| Formula | Symmetry | System | Method | Remark | Result | experimental value |
|---|---|---|---|---|---|---|
| AgTaO3 | R-3c | +1.5% uniaxial strain along [0001] | revTPSS | - | hole mass (harmonic mean over directions) 1.581 m_e; energy relative to the unstrained cell 1.245 meV/atom; uniaxial stress, positive in tension 2.423 GPa | - |
| BaMoSb2 | I4/mmm | - | r²SCAN | doubtful: it includes the strain energy of another functional's geometry | formation energy -0.46 eV/atom | - |
| TaNb₂C₃ | Immm, #71 | - | GGA-PBEsol | - | density of states within about 0.2 eV of the Fermi level 0.336 states/eV per atom | - |
| rock salt BaS | Fm-3m, #225 | - | DFT-LDA | - | volume 30.9 Å³/atom | volume 32.58 Å³/atom (diffraction) |
| Zr8CN7 | C2/m | - | GGA-PBE | without LO-TO splitting | highest zone-center phonon frequency 583 cm-1 | - |
| BeCd₂HgSe₄ | Pm, #6 | - | HSE06@PBE | - | theoretical smallest direct gap 1.251 eV | - |
| GeSiO₄ | Cmmm, #65 | +3% biaxial strain parallel to (001) | r²SCAN | - | energy relative to the unstrained cell 20.35 meV/atom; mean in-plane stress, positive in tension 11.69 GPa | - |
| Li₃Cr₂Zn₃ | P4mm, #99 | +1% biaxial strain parallel to (001) | DFT-LDA | - | density of states within about 0.2 eV of the Fermi level 0.533 states/eV per atom; spin polarisation near the Fermi level -17.57 %; largest spin moment on one atom 3.788 μB | - |
| h-WO₃ | P6/mmm, #191 | - | PET-OMAD-S (machine-learned potential) | - | volume 15.0 Å³/atom | volume 14.99 Å³/atom (diffraction) |
| Pt₂MnGa | Fm-3m, #225 | lattice parameters set to Co₂MnGa values | GGA-PBEsol | - | net magnetic moment 0.90 μB/atom | - |
| Ba₂H₆CoO₆ | P2₁/c, #14 | - | GGA-PBE | - | net magnetic moment 0.20 μB/atom | - |
| In₃Al₂As₂Sb₃ | R3m, #160 | - | PET-OMat-S (machine-learned potential) | - | volume 31.1 Å³/atom | - |
| ZnCdSnO₃ | P4mm, #99 | - | r2SCAN+D3(BJ) | - | density 6.130 g/cm³; mean distance to the nearest neighbour 2.127 Å; lattice constant a 3.993 Å; lattice constant c 11.70 Å; mean distance from the Zn site to its 4 nearest neighbours 2.043 Å | - |
| Cd2GaIn3O8 | R-3m | on the lattice of Zn2GaIn3O8 | r²SCAN | - | theoretical band gap 1.96 eV | - |
| L10 FePd | P4/mmm | - | CHGNet 0.3.0 (machine-learned potential) | doubtful: it relaxed to a cell whose proportions differ from the given one's by over 8% | volume 13.9 Å³/atom | - |
| CoAsO3 | R3c | +1% biaxial strain in the (0001) plane | GGA-PBEsol | doubtful: the gap is so narrow that the bands may be crossed or inverted | theoretical band gap 0.09 eV | - |
| AlPO₄ | I-4, #82 | -1.5% biaxial strain parallel to (001) | DFT-LDA | - | volume 14.1 Å³/atom | unstrained AlPO4 (I-4): volume 12.94 Å³/atom (diffraction) |
| Ge11Sn3 | Cm | - | r²SCAN | - | density 5.412 g/cm³; mean distance to the nearest neighbour 2.497 Å; lattice constant a 13.76 Å; lattice constant b 4.149 Å; lattice constant c 12.48 Å; β of the conventional cell 95.79 ° | - |
| TiAgGa₂ | Fm-3m, #225 | - | GGA-PBE | - | density 7.307 g/cm³; mean distance to the nearest neighbour 2.793 Å; lattice constant a 6.450 Å; mean distance from the Ga site to its 8 nearest neighbours 2.793 Å | - |
| Li₂Mn₃SbO₈ | C2/m, #12 | - | vdW-DF | - | net magnetic moment 0.28 μB/atom | - |
| high quartz (SiO₂) | - | +3% (11-20) biaxial strain, out-of-plane dimension fixed | BKS (force field) | - | energy relative to the unstrained cell 29.11 meV/atom; mean in-plane stress, positive in tension 10.72 GPa | - |
| Nb₂MoRu₉ | P4/mmm, #123 | -3% biaxial strain parallel to (110) | PET-OMat-S (machine-learned potential) | - | volume 14.1 Å³/atom | - |
| CdNaO2 | P4/mmm | - | DFT-LDA | doubtful: it includes the strain energy of another functional's geometry | formation energy -1.11 eV/atom | - |
| ZnTe | F-43m | +2.4% biaxial strain in the (001) plane, other dimensions held | PBE0@PBE | - | theoretical band gap 2.58 eV | unstrained ZnTe (cubic, F-43m): band gap 2.26 eV (300 K) |
| Pb₂TiZrO₆ | P4/mmm, #123 | at a pressure of 4.5 GPa | DFT-LDA | - | theoretical band gap 1.61 eV | - |
| TiRhAl | P3m1, #156 | - | MACE-MPA-0 (machine-learned potential) | - | bulk modulus 100 GPa | - |
| Cs2Tl2Br3Cl3 | Fmm2 | - | MACE-MPA-0 (machine-learned potential) | - | formation energy -1.36 eV/atom | - |
| SnGe₇Se₈ | Cm, #8 | - | rVV10 | - | formation energy -0.29 eV/atom | - |
| BiAlO₃ | R3m, #160 | - | GLLB-SC | - | theoretical smallest direct gap 5.084 eV | - |
| CdZn₄S₅ | R3m, #160 | -2.4% biaxial strain parallel to (0001) | GGA-PBEsol | - | strain normal to the (0001) plane 1.658 % | - |
| Hf₂V₂CN₃ | C2/m, #12 | +3% biaxial strain parallel to (100) | GGA-PBE | - | volume 10.8 Å³/atom | - |
| Mg3ZnO4 | P4/mmm | -4.5% uniaxial strain along [001], other dimensions held | rigid-ion Morse (force field) | - | energy relative to the unstrained cell 22.28 meV/atom; uniaxial stress, positive in tension -18.75 GPa | - |